We ran DFT-r2SCAN on a neutral Pd antisite on the Mg site in Pd6ScMg [P4/mmm] (32-atom cell) and found that its mean outward relaxation of the nearest neighbours around the defect is -0.008 Å and its maximum host-atom displacement is 0.014 Å.
We ran DFT-HSE06 on the (100) facet of Ga3Sr2 [Fdd2] (10.4 Å film) (remark: doubtful: it includes the strain energy of another functional's geometry) and found that its E_surf is 0.67 J m⁻².
We ran DFT-PBEsol on In6Co4Ca [I-42m] and found that its mean density of states in a window of roughly ±0.4 eV centred on E_F is 0.965 states/eV per atom, its spin polarisation near the Fermi level is -38.58 % and its maximum local spin moment is 0.803 Bohr magnetons.
When a (110) film of HfCu2In (about 9 Å thick, with Ni for the outermost Cu) is calculated with DFT-PBEsol, the nearest-neighbor distance averaged over all atoms is 2.618 Å, the distance between the outermost atomic planes is 6.949 Å and the minimum distance d_min from a substitution site to any atom in the rest of the slab is 2.547 Å.
We ran DFT-PBEsol on the (110) facet of Ni2Pt5Co2Fe [P4/mmm] (5.7 Å film) and found that its E_surf is 2.55 J m⁻².
We ran MACE-MPA-0 (machine-learned potential) on tin dioxide (SnO2) [C2/m] and found that its K_0 is 127 GPa. Measurements on SnO2 (cassiterite (rutile structure), P42/mnm) find a bulk modulus of 212.3 GPa (298 K, adiabatic).
We ran DFT-r2SCAN on a neutral Al vacancy in MnAlSi [Pnma] (24-atom cell) (remark: doubtful: the moment doesn't fit the electron count, so bands are partly filled on this k-mesh) and found that its calculated ε(lowest unoccupied) − ε(highest occupied) is 0.000 eV.
When NbIr8 [I4/mmm] is calculated with TM, the mean density of states in a window of roughly ±0.2 eV centred on E_F is 0.871 states/eV per atom.
We ran DFT-PBEsol on a Sn-on-Co substitution in cubic Laves phase Co2Ti (1 in 16) and found that its mean density of states in a window of roughly ±0.4 eV centred on E_F is 1.397 states/eV per atom.
When a Re-on-Ta substitution in β-TaNO [P21/c] (1 in 8) is calculated with DFT-PBEsol (remark: doubtful), the calculated widest DOS gap near the Fermi level E_F is 0.908 eV. Experimentally, undoped TaNO (P21/c) has a band gap of 2.4 eV (powder, metal-loaded photocatalyst).
We ran BEEF-vdW on a Rh-on-Si substitution in A15 trimolybdenum silicide [Pm-3n] (1 in 8) (remark: doubtful: it includes the strain energy of another functional's geometry) and found that its substitution energy is 1.25 eV.
When the (100) facet of Ga2Ca2Sr [I4/mmm] (9.7 Å film) is calculated with DFT-HSE06, the calculated band-gap energy is 0.00 eV.
We ran DFT-HSE06 on a Cu-on-Zn substitution (site 2 of 2) in Ta2Zn3O8 [C2/c] (1 in 6) (remark: doubtful) and found that its calculated widest DOS gap near the Fermi level E_F is 3.396 eV. In the lab, undoped Ta2Zn3O8 (C2/c) shows a band gap of 4.5 eV (powder, UV-Vis diffuse reflectance).
When a neutral Zn vacancy (next to 2 Pd and 10 Zn) in PdZn8 [I4/mmm] (27-atom cell, Zn-rich) is calculated with GAM (remark: doubtful: it includes the strain energy of another functional's geometry), the energy of formation is 0.88 eV.
When Sc2Te [I4/mmm] is calculated with r2SCAN+D3(BJ)-ATM+SOC, the mean density of states in a window of roughly ±0.4 eV centred on E_F is 0.837 states/eV per atom.
We ran r2SCAN+SOC on Ta4WTiC6 [P3m1] and found that its mean density of states in a window of roughly ±0.4 eV centred on E_F is 0.301 states/eV per atom.
We ran DFT-PBEsol on Ni2Fe7 [P-3m1] and found that its enthalpy of formation is 0.06 eV per atom.
When a sheet of HfTiSnS6 [Cm] (3 layers) is calculated with TASK (remark: doubtful), the ionisation energy is 6.90 eV.
We ran r2SCAN+rVV10 on the (11-20) surface of TiSi2C3 [P3m1] (9.4 Å film) and found that its E_surf is 2.56 J m⁻².
We ran DFT-HSE06 on Al6SO2Se6 [Imm2] and found that its atomic volume is 23.8 Å^3/atom.
When a neutral Hg antisite on the Cd site (site 3 of 5) in Hg2Cd5Se7 [P1] (28-atom cell, from the pure elements) is calculated with r2SCAN+D3(BJ)-ATM, the energy of formation is 1.01 eV.
We ran DFT-PBEsol on half-Heusler TiNiGe [F-43m] and found that its frequency of the lowest Γ-point optical mode (negative values denote imaginary frequencies) is 246.6 cm⁻¹, its direction-averaged optical dielectric constant is 21.69, its long-wavelength refractive index n_∞ averaged over polarisation directions is 4.657 and its birefringence n_∥ − n_⊥ relative to the optic axis is 0.000.
We ran DFT-PBEsol on Sc substituting for Y in Y2Co3ZnGe4 [C222] (1 in 6) and found that its substitution energy is 0.61 eV.
When Cu2GeO3 [Cc] is calculated with DFT-PBEsol, the K_0 is 75 GPa.